formula	symmetry	case	theory	calculated bandgap energy [eV]	experimental value
Rh3Cu2In	P4/mmm	-	LDA	0.00	-
ZrW3B4	Pmm2	-	GAM	0.00	-
TiPd2	I4/mmm	-3% uniaxial strain along [001], other dimensions held	LDA+SOC	0.00	-
BaNi2As2	I4/mmm	on the lattice of BaRu2As2	r²SCAN	0.00	unstrained BaNi2As2 (I4/mmm): band gap = 0 eV (metallic, no gap)
K2Rb2SSe	P4mm	-	B1WC	2.71	-
MoPt4	I4/m	+0.5% biaxial strain in the (001) plane	HSE06	0.00	-
ZrHfMo	I4mm	on the lattice of ZrNbMo	HSE06	0.00	-
Al3GaPNAs2	Amm2	-	HISS	0.23	-
HgTe	P4_2/mnm	+0.5% biaxial strain in the (001) plane	r²SCAN	0.00	unstrained HgTe (zincblende, F-43m): band gap = 0.0 eV (298 K, zero-gap, direct)
PdAuAgSn2	P3m1	-	HSE06	0.00	-
Ca4As2HBr	R-3m	-	LDA	1.24	-
CaCdAl4	F-43m	-	HSE06	0.00	-
ScCu4Cd	F-43m	+1.2% biaxial strain in the (110) plane	LDA	0.00	-
Zn3Sn2Te5	C2/m	-	TASK	0.00	-
CdSnO3	C2/m	-	rVV10	0.50	CdSnO3 (Pnma): optical gap = 3.0 eV (at an unstated temperature)
AuPbAs	P3m1	on the lattice of AuSnAs	HSE06	0.00	-